DFT results

crystal & space group & system & theory & computed electronic band gap [eV] & experiment \\
\hline
CoSbTe & P213 & - & ωB97X & 4.73 & - \\
NaScO2 & P63/mmc & - & HSE06 hybrid DFT & 5.79 & - \\
ordered RbBeBr2.5Cl0.5 & Cm & - & DD-RSH-CAM & 7.48 & - \\
Ti7Ge & Pm-3 & - & PBEsol+DMFT & 0.00 & - \\
SrZnAsF & P4/nmm & - & DFT (PBEsol) & 0.67 & - \\
FePt2Ni & P4/mmm & +1% biaxial strain in the (001) plane & r2SCAN+SOC & 0.00 & - \\
PbO & Pnma & at 2 GPa & rVV10 & 1.50 & PbO (tetragonal, P4/nmm) at ambient pressure: band gap 1.9 eV (indirect) \\
Ru3Rh2Al5 & P2/m & at the lattice parameters of Ru3Ni2Al5 & HSE06 hybrid DFT & 0.00 & - \\
AgGa2PSe2 & I-4m2 & - & HSE06 hybrid DFT & 1.34 & - \\
zinc-blende GaN & F-43m & - & DFT (PBEsol) & 1.73 & band gap 3.3 eV (cubic) \\
RhZnCu4 & F-43m & at the lattice parameters of RhAuCu4 & HISS & 0.00 & - \\
wurtzite GaP & P63mc & +1.2% biaxial strain in the (10-10) plane & HSE06 hybrid DFT & 2.05 & GaP (P63mc): band gap 2.19 eV (nanostructure, film, 10 K, photoluminescence excitation) \\
NaNiO2 (sodium nickelate) & P21/c & sheared by +1.5% between the [100] and [010] axes & HSE06 hybrid DFT & 2.05 & - \\
Hg6S3Se2Te & P-4m2 & - & HSE06 hybrid DFT & 0.00 & - \\
Lu4S & R-3m & - & HSEsol & 0.00 & - \\
InSbTe3 & R3m & - & HSE06+D3(BJ) & 0.31 & - \\